crystal	space group	case	experiment	functional	remark	result
Pt-Au-Zn-Hg compound Pt3Au6ZnHg2	Cmm2	under biaxial strain of +2% in the (100) plane	-	HSEsol	-	DOS within ~0.4 eV of EF 0.253 states/eV per atom; E_strain 4.254 meV atom⁻¹; direction-averaged in-plane stress σip (positive for tension) 1.948 GPa
r-BN	-	+1.5% [11-20] uniaxial strain	-	rev-vdW-DF2	-	E_strain 5.017 meV atom⁻¹; σ (uniaxial, tension positive) 12.23 GPa
Y-Ag-Ga compound YAg2Ga2	I4/mmm	-	-	DFT-r2SCAN	-	formation enthalpy -0.40 eV atom⁻¹
Zn2SnGeN4	I-4	+0.5% [001] uniaxial strain	-	DFT-r2SCAN	-	lowest ω_opt(Γ) (< 0 if imaginary) 154.8 cm^-1; mean κ_lat (T = 300 K) 43.72 W m⁻¹ K⁻¹; in-plane (⊥ c) lattice thermal conductivity at 300 K 42.38 W m⁻¹ K⁻¹; κL,c(300 K) 46.40 W m⁻¹ K⁻¹; average lattice thermal conductivity of the isotopically pure crystal at 300 K 47.35 W m⁻¹ K⁻¹
rhodium germanide (Rh2Ge)	P-62m	-	-	DFT-PBEsol	-	bulk elastic modulus 225 GPa
BaCaHgF6	Imm2	-	-	DD-PBE0	-	calculated Eg (direct) 7.402 eV
Cr2MoCo	Fm-3m	-	-	DFT-PBEsol	doubtful	DOS within ~0.4 eV of EF 1.105 states/eV per atom; DOS spin polarization near EF 45.00 %; G_VRH 108.8 GPa; VRH Young's modulus 285.6 GPa; maximum zone-centre vibrational frequency of the computational cell 269.9 cm^-1; Poisson's ratio (Voigt–Reuss–Hill average) 0.312
GaAl3As3Sb	Cm	-	-	DFT-PBEsol	without LO-TO splitting	highest Γ-point phonon frequency 355 cm^-1
K2NiF4-type Ca2SiO4	-	+2.4% [110] uniaxial strain	-	rigid-ion Morse (force field)	-	E_strain 4.629 meV atom⁻¹; σ (uniaxial, tension positive) 5.392 GPa
Ba-Mg-Ag-In compound BaMgAg2In2	P-3m1	-	-	HISS	-	calculated band gap Eg 0.00 eV
MgCdSSe	P3m1	at 2 GPa	-	DFT-PBEsol	-	lowest ω_opt(Γ) (< 0 if imaginary) 49.93 cm^-1; mean κ_lat (T = 300 K) 6.408 W m⁻¹ K⁻¹; in-plane (⊥ c) lattice thermal conductivity at 300 K 7.152 W m⁻¹ K⁻¹; κL,c(300 K) 4.918 W m⁻¹ K⁻¹; average lattice thermal conductivity of the isotopically pure crystal at 300 K 6.555 W m⁻¹ K⁻¹
mercury zinc cadmium selenide (HgZnCdSe3)	Cc	-	-	DFT-HSE06	-	maximum zone-centre vibrational frequency of the computational cell 204.2 cm^-1; HgZn2Se3–HgCd2Se3 mixing energy (Cc endmembers as reference) 2.418 meV atom⁻¹
K2MgZrS4	P2/m	-	-	mBJ	doubtful	direction-averaged hole mass mh (harmonic mean) 0.905 m_e
Ti-Nb-Mo compound TiNbMo4	F-43m	-	-	DFT-HSE06	-	cell volume per atom 16.7 Å3/atom
Mg-La-Y compound MgLaY	I4mm	shear strain of +1.12% between the [110] and [001] directions	-	DFT (LDA)	-	DOS within ~0.4 eV of EF 1.184 states/eV per atom
HfWS2Te2	P-6m2	-	-	rVV10	-	C44 9.53 GPa; Poisson's ratio (Voigt–Reuss–Hill average) 0.276
potassium sodium cadmium selenide (KNaCdSe2)	I-4m2	-	-	r2SCAN+D3(BJ)	-	low-frequency dielectric constant 13.3
sodium silver tin selenide (NaAg3SnSe4)	P-43m	-	-	SCAN	doubtful	average electron effective mass 0.25 m_e
Hf-Ti-Al compound Hf2TiAl	P4/mmm	-	-	SCAN	-	formation enthalpy -0.26 eV atom⁻¹
Zr-Au-Ga compound Zr2AuGa	Cmmm	-	-	DFT-PBEsol	-	formation enthalpy -0.57 eV atom⁻¹
magnesium zinc lead bromide (MgZnPb2Br8)	C2/m	-3% [010] uniaxial strain	-	r2SCAN+rVV10	-	calculated Eg (direct) 3.247 eV
lithium fluoride (LiF)	-	-	volume 8.17 Å³/atom (diffraction)	DFT-PBEsol	-	cell volume per atom 8.0 Å3/atom
L10 CoPt	-	+2% [001] uniaxial strain	CoPt (P4/mmm): ordered moment 1.7 μB (for Co, on a powder)	LDA+SOC	-	DOS within ~0.2 eV of EF 1.229 states/eV per atom; highest spin moment of any atom 1.743 Bohr magnetons; magnitude of the largest atomic orbital magnetic moment 0.091 Bohr magnetons
La2W4SiGe3C2	I4mm	-1.6% [110] uniaxial strain	-	DFT-r2SCAN	-	lowest ω_opt(Γ) (< 0 if imaginary) 74.75 cm^-1
barium molybdenum sulfide (BaMoS4)	I4_1/a	-	-	DFT-r2SCAN	-	cell volume per atom 28.6 Å3/atom
Ca2SCl2	P-3m1	-	-	HSE06+BSE	-	ground-state direct-exciton binding energy 1.103 eV; first bright exciton energy EX 4.326 eV; 589 nm refractive index with excitonic contributions included 1.981
cadmium lead sulfide (Cd3PbS4)	Pm-3m	-	-	DFT (LDA)	-	DOS within ~0.4 eV of EF 0.135 states/eV per atom; G_VRH 36.71 GPa; VRH Young's modulus 95.39 GPa; maximum zone-centre vibrational frequency of the computational cell 233.4 cm^-1; Poisson's ratio (Voigt–Reuss–Hill average) 0.299; polycrystalline longitudinal sound velocity 4.360 km s⁻¹
HfMoNb2Ge2	I4mm	-	-	r2SCAN+SOC	-	formation enthalpy -0.37 eV atom⁻¹
francium cesium indium sulfide (FrCsIn2S4)	C2	-	-	DFT-r2SCAN	-	average electron effective mass 0.33 m_e
Sc3GaN4	Cmmm	-	-	DFT-HSE06	-	calculated band gap Eg 1.58 eV
L12 TiAl3	Pm-3m	+0.5% uniaxial strain along [110]	-	vdW-DF3-opt1	-	cell volume per atom 15.5 Å3/atom
W-Ta-Al compound WTaAl2	Cmmm	-	-	DFT-r2SCAN	-	formation enthalpy -0.10 eV atom⁻¹